Computed values

Experiment gives MgSiN2 (Pna21) a smallest direct gap of 6.35 eV (film, optical transmittance). According to HSE06, MgSiN2 (Cm) has a calculated direct band gap of 3.814 eV.

At the HSE06 level, spinel CdIn2O4 (Fd-3m) (-2% biaxial strain in the (110) plane) shows a calculated direct band gap of 2.662 eV.

According to MN15-L, NaMgAs (F-43m) (on the lattice of NaMgSb) has a calculated direct band gap of 0.820 eV.

At the PBEsol level, Rb2SeCl4IBr (I4mm) ((110) plane strained biaxially by +1.2%) shows a calculated direct band gap of 1.988 eV.

According to LDA, GeGaAsSe (P3m1) (cell parameters taken from GeGaAsS) (remark: doubtful: the gap is so narrow that the bands may be crossed or inverted) has a calculated direct band gap of 0.336 eV.

At the DD-r2SCANH level, CsClF (I4/mmm) shows a calculated direct band gap of 7.016 eV.

At the r2SCAN+SOC level, Zr2SnPtSe8 (P3m1) shows a calculated direct band gap of 1.030 eV.

According to DD-PBE0, α-BeI2 (Ibam) has a calculated direct band gap of 5.814 eV.

According to revTPSS, LuAl2N3 (Imm2) has a calculated direct band gap of 2.084 eV.

At the LAK level, Li3VTe4 (P-43m) shows a calculated direct band gap of 1.440 eV.

According to HSE06+D3(BJ), GeGaAsS (P3m1) has a calculated direct band gap of 1.523 eV and a hole effective mass (harmonic mean over directions) of 0.393 m0.

At the DD-RSH-CAM level, K6Au4BrCl (I4/mmm) shows a calculated direct band gap of 1.229 eV.

According to PBEsol, AuLiCuPSe4 (I-4) (+0.5% uniaxial strain parallel to [001]) has a calculated direct band gap of 0.356 eV.

Experimentally, MgLiVO4 (Cmcm) at ambient pressure has a band gap of 3.43 eV (powder, UV-Vis diffuse reflectance). According to r2SCAN, MgLiVO4 (Cmcm) (at a pressure of 5 GPa) has a calculated direct band gap of 3.921 eV.

Measurements on In0.8Ga0.2N (alloy, P63mc) find a band gap of 0.98 eV (film, 10 K, photoluminescence). At the HLE17 level, ordered In0.8Ga0.2N (R-3m) shows a calculated direct band gap of 0.464 eV.

At the HSE06 level, MgCdO2 (R-3m) shows a calculated direct band gap of 3.411 eV.

At the CAM-B3LYP level, InAl3AsBi3 (Amm2) (on the lattice of InAl3AsSb3) shows a calculated direct band gap of 2.660 eV.

In experiments on unstrained HfO2 (monoclinic, P21/c), the smallest direct gap is 5.61 eV (powder, 300 K, diffuse reflectance). At the WC level, tetragonal HfO2 ((001) plane strained biaxially by -1.2%) shows a calculated direct band gap of 4.822 eV.

According to r2SCAN, ordered Cd0.5Hg0.5Be2S3 (P3m1) has a calculated direct band gap of 0.895 eV.

According to r2SCAN, NaCdSb (P63/mmc) has a calculated direct band gap of 0.449 eV.

According to HSE06, CdZn7S4Se4 (P3m1) has a calculated direct band gap of 1.867 eV.

According to HLE17, CdY2O4 (Cmcm) has a calculated direct band gap of 3.683 eV.

At the HSE06 level, InGa3P2As2 (Amm2) shows a calculated direct band gap of 1.299 eV.

According to HSE06+D3(BJ), C4F12P2 (P-1) (at a pressure of 1.5 GPa) has a calculated direct band gap of 5.237 eV.